First-principles data

PBE0 run on Rb3Mg2F7 (I4/mmm) finished: formation energy = -3.29 eV per atom
DFT-PBE run on CsAlS₂ (P4₂22) finished: formation energy = -1.30 eV per atom
r2SCAN+rVV10 run on TmBi2O4Cl (P4/mmm) finished: formation energy = -2.33 eV per atom
r2SCAN+rVV10 run on ordered Ba₀.₅Sr₀.₅I₂ (P2₁/m) finished: formation energy = -2.01 eV per atom
r2SCANh run on KLiLu2O4 (Amm2) finished: formation energy = -3.00 eV per atom
r2SCAN+U run on Cr₃BO₆ (Pnma) finished: formation energy = -2.44 eV per atom
r2SCAN+U run on Mn₂FeMoO₆ (P1) finished: formation energy = -1.91 eV per atom
r2SCAN+U run on FeAsO₄ (iron(III) arsenate) (Cmmm) finished: formation energy = -1.50 eV per atom [measured: FeAsO4 (P21/c): formation enthalpy = -899 kJ/mol (298.15 K, calorimetry)]
DFT-r2SCAN run on Sc₂FeH₂ (I4/mmm) finished: formation energy = -0.34 eV per atom
DFT-r2SCAN run on BaMg₂Si₂ (I4/mmm) finished: formation energy = -0.40 eV per atom
r2SCAN+U run on Cs₂VF₆ (I4/mmm) finished: formation energy = -3.18 eV per atom
DFT-PBE run on Pb₂(BF₄)F₃ (Cc) finished: formation energy = -2.56 eV per atom
DFT-PBE run on MnRh3As (P4/nmm) finished: formation energy = -0.33 eV per atom
DFT-r2SCAN run on Ra5Te4Se (I4/m) finished: formation energy = -2.04 eV per atom
r2SCAN+U run on Zn2Al3CrO8 (R-3m) finished: formation energy = -2.80 eV per atom
DFT-r2SCAN run on Lu₄O₅S (P2₁/m) finished: formation energy = -3.58 eV per atom